First-principles data

RPBE run on rhombohedral Pb2ZrHfO6 (space group R3m) finished: ΔE relative to P4/mmm = -41.18 meV/atom
MACE-MPA-0 (machine-learned potential) run on tetragonal PbCaRu2O6 (space group I-42m) finished: atomic volume = 12.3 Å^3/atom
GLLB-SC run on hexagonal Mg2ZnO3 (space group P-6m2) finished: calculated minimum vertical band gap = 4.405 eV
PBE+D3(BJ) run on IrTe2 (space group P-3m1), +0.75% biaxial strain in the (11-20) plane finished: density of states N(E) averaged over approximately EF ± 0.2 eV = 0.573 states/eV per atom, Fermi velocity averaged over the Fermi surface = 5.933 10⁵ m/s, ΔE vs. the undeformed cell = 0.832 meV/atom, average in-plane stress (tensile positive) = 0.743 GPa
PBEsol run on tetragonal YLaCo2Si2 (space group P4mm), at 4 GPa finished: volume change = -4.466 %
PBE+D3(BJ) run on trigonal NbWS4 (space group P-3m1), -0.75% biaxial strain in the (0001) plane finished: ΔE vs. the undeformed cell = 1.915 meV/atom, average in-plane stress (tensile positive) = -2.084 GPa
PBEsol run on tetragonal InSnTe2 (space group P4/mmm), +0.5% biaxial strain in the (001) plane finished: atomic volume = 30.4 Å^3/atom
PET-OMat-S (machine-learned potential) run on monoclinic IrNiGe2 (space group P21/m) finished: atomic volume = 15.0 Å^3/atom
TPSS run on GePH6F, 2D form (remark: doubtful) finished: electron affinity = 2.79 eV
PBEsol run on trigonal SnGe7Si4 (space group P3m1), +3% biaxial strain in the (0001) plane, other dimensions held finished: ΔE vs. the undeformed cell = 20.96 meV/atom, average in-plane stress (tensile positive) = 4.717 GPa
SevenNet-l3i5 (machine-learned potential) run on LiGaS2 (space group P3m1) finished: bulk modulus B0 = 20 GPa
PBEsol run on rhombohedral lanthanum aluminium oxide, +1% uniaxial strain along [0001] finished: avg. transverse strain εT = -0.196 %
PBE run on tetragonal CdInGaSe4 (space group I-4) finished: directionally averaged hole effective mass (harmonic mean) = 0.314 m₀
r2SCAN run on ZrTiPd2Sn2 (space group P-4m2), at 6 GPa finished: calculated minimum vertical band gap = 0.604 eV
r2SCAN run on B1 thallium monochloride finished: electron effective mass = 0.36 m₀; vs experiment: TlCl (Pm-3m): electron mass = 0.56 m_e (polaron mass, low temperature, cyclotron resonance)
MACE-MPA-0 (machine-learned potential) run on trigonal Cu2InGaO4 (space group P-3m1), +1.2% uniaxial strain along [1-100] finished: ΔE vs. the undeformed cell = 0.742 meV/atom, uniaxial tensile stress (negative in compression) = 1.527 GPa
PBEsol run on trigonal In2ScAlN4 (space group P3m1) finished: theoretical density = 5.342 g/cm3, average nearest-neighbor distance = 2.036 Å, cell length a = 3.427 Å, cell parameter along the c axis = 10.93 Å, average distance from the Sc site to its 4 nearest neighbors = 2.078 Å
PBE run on Pb3Ge5S3Se5, 2D form finished: average nearest-neighbor distance = 2.580 Å, separation of the outermost nuclei along the surface normal = 8.759 Å, cell length a = 3.997 Å, unit-cell parameter b = 9.036 Å, average distance from the Pb site to its 3 nearest neighbors = 2.839 Å
PBE run on matlockite-type BaFCl (space group P4/nmm), +0.5% uniaxial strain along [110] finished: electron effective mass = 0.57 m₀
HSE06@PBE run on monoclinic NaLiAg2In4S8 (space group C2) finished: calculated minimum vertical band gap = 2.202 eV
PBEsol run on aluminium antimonide (AlSb), 2D form finished: WF = 4.18 eV
PBE run on γ-molybdenum monocarbide (remark: without LO-TO splitting) finished: highest optical phonon frequency at Γ = 591 cm-1
PBE+rVV10L run on tetragonal VNbO4 (space group I-4m2), spins alternating (101) planes (remark: doubtful: it includes the strain energy of another functional's geometry) finished: energy relative to the solution obtained from ferromagnetic initial spins = 71.81 meV per V atom
HSE06 run on Nb3VO8 (space group Cmmm) (remark: not the ground state) finished: max. atomic spin moment ms = 1.882 μB
HSE06@PBE run on trigonal Hf2Zr2S3Se5 (space group P3m1), +2% biaxial strain in the (0001) plane finished: calculated Eg = 1.27 eV
PBE run on Re2MoS5Se, 2D form (remark: doubtful) finished: E_vac − E_VBM = 4.71 eV
PBEsol run on CaF2-type cobalt disilicide, -1.6% biaxial strain in the (001) plane finished: theoretical density = 5.156 g/cm3, average nearest-neighbor distance = 2.293 Å, minimum first-shell distance around Co = 2.293 Å, d_max from Co to its first coordination shell = 2.293 Å, lattice strain perpendicular to the (001) planes = 2.155 %; vs experiment: unstrained CoSi2 (cubic, Fm-3m): density = 4.9 g/cm³ (298 K)
PBE+D3 run on Ga2AlAs2Sb (space group I-4m2) finished: atomic volume = 25.3 Å^3/atom
PET-OMat-S (machine-learned potential) run on B20 CoSi (space group P213), on the lattice of CoGe (remark: without LO-TO splitting) finished: highest optical phonon frequency at Γ = 363 cm-1; vs experiment: unstrained CoSi (B20 cubic, P213): highest zone-centre phonon = 423.4 cm⁻¹ (single crystal, 40 K, inelastic neutron scattering)
PBEsol run on HfSi5N8 (space group I-4), +1.6% uniaxial strain along [001], other dimensions held finished: ΔE vs. the undeformed cell = 2.036 meV/atom, uniaxial tensile stress (negative in compression) = 4.139 GPa
PBEsol run on tetragonal MgLa2O4 (space group I4/mmm), +1.5% shear strain between [110] and [001] finished: electron effective mass = 0.55 m₀
rev-vdW-DF2 run on trigonal Hf2SSe2Te (space group P3m1), on the lattice of Mo2SSe2Te finished: average nearest-neighbor distance = 2.618 Å, average distance from the Hf site to its 6 nearest neighbors = 2.661 Å